DFT results

Q: What does r2SCAN meta-GGA give for a neutral Ga vacancy in strontium digallide in P6/mmm (24-atom cell)?
A: The mean outward shift of the defect site's first shell of neighbours is 0.082 Å and the largest shift of a host atom is 0.082 Å.

Q: What does DFT-LDA give for SnGe3Si2N8 in Pm?
A: The theoretical band gap is 1.93 eV.

Task: estimate the DFT (PBEsol) result for Al substituting for Pb in In4Sn3Pb in I-42m (1 in 4).
Answer: density of states within about 0.4 eV of the Fermi level 0.555 states/eV per atom

Q: What does DFT (PBE) give for a GeSi₅(010) slab in Imm2 (11.6 Å film, hydrogen-capped) (remark: doubtful: it includes the strain energy of another functional's geometry)?
A: The surface energy relative to the bulk and H2 molecules is 0.139 J/m².

Task: estimate the DFT-LDA result for ordered Sn₀.₅Si₀.₅C in P4̄m2 (remark: doubtful: it includes the strain energy of another functional's geometry).
Answer: energy of mixing from SiC and SnC in the F-43m structure 97.63 meV/atom

Task: estimate the PBE+D3(BJ) result for cubic aluminum antimonide.
Answer: volume 29.2 Å³/atom
As measured, it has a volume of 28.86 Å³/atom (diffraction).

Q: What does HSE06 hybrid DFT give for an ordered In₀.₈Ga₀.₂As(100) slab in Imm2 (8.6 Å film)?
A: The theoretical smallest direct gap is 1.424 eV.
Experiment gives In0.8Ga0.2As (alloy, zinc blende, F-43m) a band gap of 0.52 eV (film, 300 K, photoluminescence).

Task: estimate the DFT-LDA result for Ga substituting for Al in InAlN2 in P3m1 (1 in 9).
Answer: substitution energy 1.72 eV

Q: What does DFT (PBE) give for a sheet of niobium diselenide in P6₃/mmc (4 layers)?
A: The density of states within about 0.2 eV of the Fermi level is 0.857 states/eV per atom.

Q: What does r2SCAN meta-GGA give for a γ-triphosphorus pentanitride(100) slab (3.9 Å film)?
A: The ionization potential is 5.12 eV.

Task: estimate the DFT-LDA result for Ag substituting for Pb in PbSnSTe in R3m (1 in 7) (remark: doubtful: it includes the strain energy of another functional's geometry).
Answer: substitution energy 1.14 eV

Task: estimate the DFT (PBE) result for ScYAlN₃ in Cc.
Answer: density 4.038 g/cm³, mean distance to the nearest neighbour 1.999 Å, lattice constant a 10.80 Å, lattice constant b 6.112 Å, lattice constant c 5.057 Å and β of the conventional cell 90.02 °

Task: estimate the DFT (PBE) result for ordered InAs₀.₇₅P₀.₂₅ in Cm.
Answer: volume 28.6 Å³/atom

Q: What does r²SCAN+D3(BJ) give for PbSnI6 in R3?
A: The volume is 42.3 Å³/atom.

Task: estimate the DFT (PBE) result for a neutral P interstitial in In3P2As in I-4m2 (30-atom cell).
Answer: largest shift of a host atom 0.970 Å

Task: estimate the DFT (PBE) result for Bi substituting for Te in ordered ZnSe₀.₅Te₀.₅ in P4̄m2 (1 in 8).
Answer: theoretical widest gap near the Fermi level 0.603 eV and theoretical gap between filled and empty levels 0.000 eV
When undoped ZnSe0.5Te0.5 (alloy, F-43m) is measured, the band gap is 2.12 eV.

Q: What does DFT (PBEsol) give for a neutral Y vacancy in YRh2 in Fd-3m (24-atom cell)?
A: The density of states within about 0.4 eV of the Fermi level is 0.777 states/eV per atom.

Task: estimate the DFT (PBEsol) result for As substituting for S in NaInS₂ in R3̄m (1 in 14).
Answer: lattice constant a 3.802 Å, lattice constant c 20.16 Å, mean distance from the doped site to its 6 nearest neighbours 2.823 Å and change in volume per atom 1.462 %

Q: What does HSE06 hybrid DFT give for a neutral O vacancy in spinel zinc rhodium oxide (56-atom cell)?
A: The theoretical widest gap near the Fermi level is 2.511 eV and the theoretical gap between filled and empty levels is 2.511 eV.
In experiments on undoped ZnRh2O4 (normal spinel, Fd-3m), the band gap is 2.1 eV (approximate; ligand-field gap).

Task: estimate the SCAN result for titanium orthosilicate in P2/c (remark: doubtful: it includes the strain energy of another functional's geometry).
Answer: formation energy -3.10 eV/atom

Task: estimate the HSE06@PBE result for a neutral As vacancy in ilmenite-type lithium metaarsenate (40-atom cell).
Answer: theoretical widest gap near the Fermi level 2.817 eV, theoretical gap between filled and empty levels 0.974 eV, net spin moment of the cell 5.001 μB and largest spin moment on one atom 0.398 μB

Task: estimate the HSEsol result for a neutral Sc vacancy in ScInO3 in R32 (40-atom cell).
Answer: theoretical widest gap near the Fermi level 2.703 eV, theoretical gap between filled and empty levels 1.041 eV, net spin moment of the cell 3 μB and largest spin moment on one atom 0.650 μB

Q: What does DFT-LDA give for a rutile hafnia(001) slab (8.1 Å film)?
A: The ionization potential is 5.57 eV.

Q: What does PET-OMAD-S (machine-learned potential) give for LaRu₂P₂ in I4/mmm?
A: The volume is 17.1 Å³/atom.

Q: What does r2SCAN meta-GGA give for a TiP-type hafnium phosphide(112̄0) slab (7.3 Å film)?
A: The density of states within about 0.2 eV of the Fermi level is 0.516 states/eV per atom.

Q: What does DFT (PBE) give for SnGe2SiO8 in Pmmm?
A: The shear modulus (Hill average) is 118.8 GPa, the Young's modulus (Hill average) is 299.8 GPa, the Poisson's ratio (Hill average) is 0.261, the longitudinal speed of sound in a polycrystal is 7.972 km/s, the transverse speed of sound in a polycrystal is 4.532 km/s and the elastic Debye temperature is 695.2 K.

Q: What does r2SCAN meta-GGA give for Sn substituting for Sb (13-fold site) in Co₃Ag₃Sb₂ in P4mm (25% Sn)?
A: The density of states within about 0.4 eV of the Fermi level is 0.544 states/eV per atom, the spin polarisation near the Fermi level is -49.14 %, the net spin moment of the cell is 9.538 μB and the largest spin moment on one atom is 2.036 μB.

Task: estimate the r2SCAN meta-GGA result for a neutral Al-on-As antisite in In₂AlP₂As in P3m1 (24-atom cell).
Answer: theoretical gap between filled and empty levels 0.000 eV

Task: estimate the optB86b-vdW result for an ordered Sc₀.₈Al₀.₂N(100) slab in C2/m (9.0 Å film).
Answer: theoretical band gap 0.00 eV

Task: estimate the MACE-MPA-0 (machine-learned potential) result for MgCdO2 in P4/mmm.
Answer: shear modulus (Hill average) 63.55 GPa, Young's modulus (Hill average) 165.2 GPa, energy of mixing from MgO and CdO in the Fm-3m structure 135.3 meV/atom, Poisson's ratio (Hill average) 0.300, longitudinal speed of sound in a polycrystal 6.169 km/s and transverse speed of sound in a polycrystal 3.299 km/s

Task: estimate the DFT-LDA result for a HfNbCN(112̄0) slab in R3m (9.4 Å film) (remark: doubtful).
Answer: density of states within about 0.2 eV of the Fermi level 0.289 states/eV per atom

Q: What does DFT (PBE) give for Li₂Ag in R3m?
A: The lattice constant a is 2.964 Å, the lattice constant c is 20.82 Å, the density is 3.829 g/cm³, the mean distance to the nearest neighbour is 2.797 Å and the shortest distance between two atoms is 2.797 Å.